Computed values

cuprous chromite in C2/m, no. 12 was studied in DFT-PBEsol, where its lattice constant a equals 4.930 Å, its lattice constant b equals 2.958 Å and its lattice constant c equals 5.962 Å.

lithium iron nitride in C2/c, no. 15 was studied in DFT-PBEsol, where its lattice constant a equals 6.623 Å, its lattice constant b equals 9.399 Å and its lattice constant c equals 4.612 Å.

titanium platinum nickel silicide (Ti2PtNiSi2) in P21/m, no. 11 was studied in DFT-PBEsol, where its lattice constant a equals 6.208 Å, its lattice constant b equals 3.707 Å, its lattice constant c equals 7.135 Å, its density equals 8.206 g/cm³, its mean distance to the nearest neighbour equals 2.401 Å and its β of the conventional cell equals 90.37 °.

Within DFT-PBEsol, NiSe2 in Pa-3 is found to have a lattice constant a of 5.831 Å. Experimentally, it has a = 5.96 Å (pyrite).

Within DFT-PBEsol, vacancy-ordered double perovskite rubidium hexachloroplatinate(IV) is found to have a lattice constant a of 9.884 Å. As measured, it has a = 9.9 Å (K2PtCl6 type (J1_1)).

rock-salt yttrium bismuthide was studied in DFT-PBE, where its lattice constant a equals 6.331 Å, its density equals 7.796 g/cm³, its mean distance to the nearest neighbour equals 3.166 Å and its shortest distance between two atoms equals 3.166 Å. As measured, it has a = 6.256 Å (NaCl type).

Within DFT-PBEsol, dinickel germanide in Pnma, no. 62 is found to have a lattice constant a of 5.047 Å, a lattice constant b of 3.794 Å, a lattice constant c of 7.192 Å, a density of 9.166 g/cm³, a mean distance to the nearest neighbour of 2.361 Å and a shortest distance between two atoms of 2.345 Å.

wurtzite zinc(II) oxide in P63mc, no. 186 was studied in DFT-PBEsol, where its lattice constant a equals 3.232 Å, its lattice constant c equals 5.217 Å, its density equals 5.727 g/cm³, its mean distance to the nearest neighbour equals 1.970 Å and its shortest distance between two atoms equals 1.970 Å. Experimentally, ZnO (P63mc) has a = 3.25, c = 5.21 Å and a density of 5.68 g/cm³ (hexagonal (6mm), single crystal).

A strontium-on-potassium substitution in potassium chromium disulfide in R-3m, no. 166 (1 in 7) was studied in DFT-r2SCAN, where its lattice constant a equals 3.693 Å, its lattice constant c equals 20.80 Å, its mean distance from the doped site to its 6 nearest neighbours equals 3.013 Å and its change in volume per atom equals 0.352 %.

bismuth telluride iodide in P3m1, no. 156 was studied in r2SCAN+D3(BJ), where its lattice constant a equals 4.364 Å, its lattice constant c equals 7.023 Å, its density equals 6.646 g/cm³, its mean distance to the nearest neighbour equals 3.119 Å and its mean spacing of the layers equals 7.023 Å. In experiments on it, a = 4.31, c = 6.83 Å (CdI2 type (C6)) and the density is 6.91 g/cm³ (experimental density).

Within DFT-PBEsol, MgGePb2N4 in I-4 is found to have a lattice constant a of 5.173 Å and a lattice constant c of 9.093 Å.

Within PBE+D3(BJ), a bismuth-on-hafnium substitution in hafnium zirconium sulfide (HfZrS4) in C2/m, no. 12 (1 in 6) is found to have a lattice constant a of 13.02 Å, a lattice constant b of 3.661 Å, a lattice constant c of 6.335 Å, a mean distance from the doped site to its 6 nearest neighbours of 2.753 Å and a change in volume per atom of 0.940 %.

LaPd2P2 in Fmmm was studied in DFT-r2SCAN, where its lattice constant a equals 5.949 Å, its lattice constant b equals 5.957 Å, its lattice constant c equals 9.954 Å, its density equals 7.790 g/cm³, its mean distance to the nearest neighbour equals 2.541 Å and its mean distance from P to its 5 nearest neighbours equals 2.456 Å.

Cu substituting for Pd in PdAu in P4/nmm (1 in 16) was studied in DFT-PBE, where its lattice constant a equals 2.860 Å, its lattice constant c equals 8.072 Å, its mean distance from the doped site to its 12 nearest neighbours equals 2.804 Å and its change in volume per atom equals -0.510 %.

Te8Se in C2, no. 5 was studied in DFT-PBEsol, where its lattice constant a equals 7.395 Å, its lattice constant b equals 4.298 Å, its lattice constant c equals 17.59 Å, its density equals 6.533 g/cm³, its mean distance to the nearest neighbour equals 2.831 Å and its β of the conventional cell equals 90.18 °.

Within DFT-PBEsol, a cadmium-on-aluminum substitution (next to 1 As and 3 P) in GaAl3P2As2 in P1, no. 1 (1 in 12) is found to have a lattice constant a of 3.953 Å, a lattice constant b of 6.849 Å, a lattice constant c of 6.834 Å, a mean distance from the doped site to its 4 nearest neighbours of 2.534 Å and a change in volume per atom of 1.122 %.

Within DFT-r2SCAN, ThCr2Si2-type BaRh2As2 is found to have a lattice constant a of 4.053 Å, a lattice constant c of 13.04 Å, a density of 7.648 g/cm³, a mean distance to the nearest neighbour of 2.644 Å and a shortest distance between two atoms of 2.447 Å. Experiment gives it a = 4.053, c = 12.77 Å (tetragonal ThCr2Si2 type, single crystal X-ray diffraction).

Within DFT-r2SCAN, a two-dimensional structure of molybdenum tungsten sulfide (MoW2S6) is found to have a lattice constant a of 5.515 Å and a height between the outermost atoms of 3.113 Å.

Zirconium at a substitutional site in hcp hafnium in P63/mmc, no. 194 (1 in 36) was studied in DFT-PBEsol, where its lattice constant a equals 3.155 Å, its lattice constant c equals 5.000 Å, its mean distance from the doped site to its 12 nearest neighbours equals 3.134 Å and its change in volume per atom equals 0.127 %.

Within DFT-r2SCAN, Mg2SSe in R3m, no. 160 is found to have a lattice constant a of 4.096 Å and a lattice constant c of 40.19 Å.

Within DFT-PBE, Al4C3 in C2/m (under +1.2% of biaxial strain in the (11-20) plane) is found to have a lattice constant a of 5.879 Å, a lattice constant b of 3.340 Å and a lattice constant c of 8.698 Å.

Within DFT-r2SCAN, a chlorine-on-sulfur substitution in rhodium lead sulfide (Rh3Pb2S2) in R-3m, no. 166 (1 in 8) is found to have a lattice constant a of 5.770 Å, a lattice constant c of 14.00 Å, a mean distance from the doped site to its 3 nearest neighbours of 2.474 Å and a change in volume per atom of 0.786 %.

Ge7Si in P3m1 was studied in DFT-PBEsol, where its lattice constant a equals 3.990 Å and its lattice constant c equals 13.08 Å.

Within DFT-PBEsol, a gallium-on-cadmium substitution (site 2 of 2) in cadmium mercury telluride (Cd2HgTe3) in P3m1, no. 156 (25% Ga) is found to have a lattice constant a of 4.629 Å, a lattice constant c of 11.01 Å, a mean distance from the doped site to its 4 nearest neighbours of 2.739 Å and a change in volume per atom of -0.931 %.